| Compound | Space group | System | Functional | Remark | Result | experiment |
|---|---|---|---|---|---|---|
| LiPtAgGa | No. 216 | - | MACE-MPA-0 (machine-learned potential) | - | E_form -0.44 eV/atom | - |
| HfWN | No. 65 | - | DFT-PBE | doubtful | b 7.687 angstrom | - |
| ordered Cd0.5Zn0.5S | No. 115 | - | AM05+U | - | average high-frequency dielectric constant 5.827; n∞ (orientational average) 2.414 | - |
| YInSe2Cl2 | - | free-standing 2D crystal | HSE06@PBE | - | calculated band-gap energy 3.38 eV | - |
| P2Se5 | Fdd2 | - | optB88-vdW | doubtful: the gap is so narrow that the bands may be inverted | directionally averaged hole effective mass (harmonic mean) 0.960 m_e | - |
| IrNi2Au | No. 47 | at a pressure of 1.5 GPa | SevenNet-0 (machine-learned potential) | - | atomic volume 13.3 Å^3/atom | - |
| SiGe | Amm2 | -1.2% biaxial strain in the (100) plane | DFT-PBE | without LO-TO splitting | top zone-centre optical mode 472 cm^-1 | Si0.5Ge0.5 (diamond-type random alloy, Fd-3m): highest zone-centre phonon = 490 cm⁻¹ (film, 300 K, Raman scattering) |
| MoZrN2 | Pnnm | - | DFT-PBE | - | E_form -0.90 eV/atom | - |
| Li2TaNbO6 | No. 146 | [0001] axis strained by +2%, remaining dimensions unchanged | PET-OMAD-S (machine-learned potential) | - | strain energy Es 3.152 meV/atom; tension-positive uniaxial stress 4.748 GPa | - |
| Pb2CaMoO6 | No. 225 | - | SevenNet-0 (machine-learned potential) | without LO-TO splitting | top zone-centre optical mode 792 cm^-1 | - |
| In3GaSe3S | No. 156 | - | r2SCAN+D3(BJ) | - | lowest optical-branch frequency at the BZ center (negative for an imaginary mode) 17.66 cm^-1 | - |
| Mg2ZnP2 | No. 139 | - | PET-OMat-S (machine-learned potential) | - | atomic volume 21.3 Å^3/atom | - |
| Nb2MoN3 | No. 187 | at a pressure of 4 GPa | LAK | - | DOS near EF (about ±0.2 eV) 0.349 states/eV per atom | - |
| ordered Zr0.25Ti0.75O2 | No. 21 | - | GFN1-xTB (tight binding) | doubtful | electron effective mass 1.25 m_e | - |
| AlGaS3 | No. 155 | - | HSE06@PBE | - | calculated minimum direct energy gap 2.566 eV | - |
| Pb4As | No. 139 | - | LAK | - | DOS near EF (about ±0.2 eV) 0.426 states/eV per atom | - |
| FePt2Ni | No. 65 | ε_biax = +2% in the (001) plane | DFT-PBE | - | net magnetization 0.00 μB/atom | - |
| In2GaN3 | Cc | - | SevenNet-l3i5+D3(BJ) (machine-learned potential) | - | atomic volume 14.3 Å^3/atom | - |
| ordered P2Se0.5S2.5 | No. 8 | at a pressure of 1 GPa | DFT (LDA) | - | atomic volume 17.7 Å^3/atom | - |
| Zn2Ge3Sn3O8 | P4mm | on the lattice of Zn2Cd3Sn3O8 | DFT-HSE06 | - | calculated minimum direct energy gap 2.246 eV | - |
| face-centered cubic titanium | - | - | DFT-r2SCAN | - | c44 66.85 GPa | - |
| Hf3Mo3C2N4 | No. 164 | - | DFT-PBE | - | DOS near EF (about ±0.4 eV) 0.445 states/eV per atom | - |
| Ta2Nb4C3 | No. 8 | - | WC | - | DOS near EF (about ±0.2 eV) 0.323 states/eV per atom | - |
| CaSnPbCl6 | No. 149 | ε_biax = +2.4% in the (0001) plane | HSE06@PBE | - | calculated minimum direct energy gap 3.619 eV | - |